DFT results

r²SCAN+D3(BJ) run on BSF [P21/m], Br substituting for S, 1 in 16 (remark: doubtful) finished: substitution energy = 2.19 eV
PET-OMat-S (machine-learned potential) run on AlIn5N4As2 [P3m1], neutral V(As) (next to 4 In), 36-atom host supercell, chemical potentials taken from the elemental phases finished: formation energy E_f = -1.26 eV
PET-OMAD-S (machine-learned potential) run on Sn2GaLa6 [P-62m] finished: formation energy from the elements = -0.59 eV atom⁻¹
DFT (LDA) run on MoWS2Se2 [Pmm2], I(S) (next to 1 Mo and 2 W), 1-in-8 replacement finished: theoretical widest gap in the density of states around E_F = 0.450 eV, theoretical energy gap between occupied and unoccupied states = 0.000 eV [measured: MoWS2Se2 (alloy, P63/mmc): optical gap = 1.74 eV (nanostructure, UV-Vis absorbance)]
DFT-r2SCAN run on NiRh [I41/amd] finished: lattice constant a = 3.613 angstrom, lattice constant c = 7.443 angstrom
PET-OMAD-S (machine-learned potential) run on Hg4CdSe3Te2 [Cm], neutral V(Hg) (site 1 of 4), 30-atom host supercell, chemical potentials taken from the elemental phases finished: formation energy E_f = 1.74 eV
DFT-r2SCAN run on HfGeSe [P4/nmm], (100) face, d_slab = 14.7 Å finished: surface energy γ = 1.28 J m⁻²
DFT-HSE06 run on Cu4Pt2La3 [C2/m] finished: theoretical VBM–CBM gap = 0.00 eV